Calculated properties

MoRuCo (#38), -0.5% (001) biaxial strain | DFT (r2SCAN) | longest center-to-vertex distance in the Mo coordination polyhedron 2.883 Å | lattice strain perpendicular to the (001) planes 0.414 %
PbSn2ZnS4 (P4mm) | SOGGA | volume per atom 22.2 Å3/atom
rhombohedral S, +0.75% (0001) biaxial strain | rev-vdW-DF2 | orientationally averaged effective hole mass (harmonic average) 2.142 m0 | strain energy 0.073 meV per atom | average in-plane normal stress (+ tensile, − compressive) 0.281 GPa
Cr2Pd3Pt3 (#69) | hybrid DFT (HSE06) (remark: not the ground state; doubtful) | E_f -0.31 eV per atom
Ba2ZnAsBi (#36) | DFT (r2SCAN) | average DOS within approximately ±0.2 eV of the Fermi level 0.155 states/eV per atom
HfTi3Se8 (C2/m) | DFT (r2SCAN) | minimum distance from Se to its nearest neighbors 2.514 Å | longest center-to-vertex distance in the Se coordination polyhedron 2.689 Å
Ti2Ag (#65) | vdW-DF-cx (remark: doubtful: it includes the strain energy of another functional's geometry) | energy per atom referenced to the I4/mmm atomic arrangement 168.8 meV per atom
La2Fe17 (#166), +1% (0001) biaxial strain | DFT (r2SCAN) | net magnetic moment μ 2.21 Bohr magnetons per atom
CoMnO2F2 (#65) | r2SCAN+rVV10 (remark: not the ground state) | volume per atom 10.5 Å3/atom
SrGdF5 (#123) | DFT (PBEsol) | volume per atom 13.2 Å3/atom
ordered Ta2.5Nb0.5Si2 (#83) | WC (remark: doubtful: it includes the strain energy of another functional's geometry) | E_f -0.60 eV per atom
Zr12Al5TlN6 (#189) | PET-OMat-S (machine-learned potential) | VRH shear modulus G 74.82 GPa | polycrystalline Young's modulus (Hill) 187.8 GPa | C11 222.5 GPa | C12 83.58 GPa | C13 81.87 GPa | C33 208.8 GPa
GaAsS4 (#82) | DFT (r2SCAN) | C33 44.02 GPa | C44 26.26 GPa | isotropic Poisson ratio (VRH) 0.229 | longitudinal wave velocity of the polycrystalline aggregate 3.727 km/s | isotropic aggregate VS 2.210 km/s | Debye temperature derived from elastic moduli 252.1 K
LuBiK2F8 (#123) | SevenNet-0 (machine-learned potential) | lowest q = 0 optical phonon frequency ν_opt (minus sign if imaginary) 24.63 cm⁻¹
Se (R-3m) | N12 | theoretical energy band gap 0.00 eV; vs observed: Se (hexagonal, P3121): band gap 1.75 eV (approximate value, optical)
C8H10 (#61) | HSE06+D3 | b lattice parameter 16.57 Å | D_calc 1.046 g/cm³ | ⟨dNN⟩ 1.100 Å | minimum distance from C to its nearest neighbors 1.066 Å | longest center-to-vertex distance in the C coordination polyhedron 1.202 Å; vs observed: a = 5.953, b = 16.743, c = 7.059 Å (150 K, diffraction, on the paper's own axes)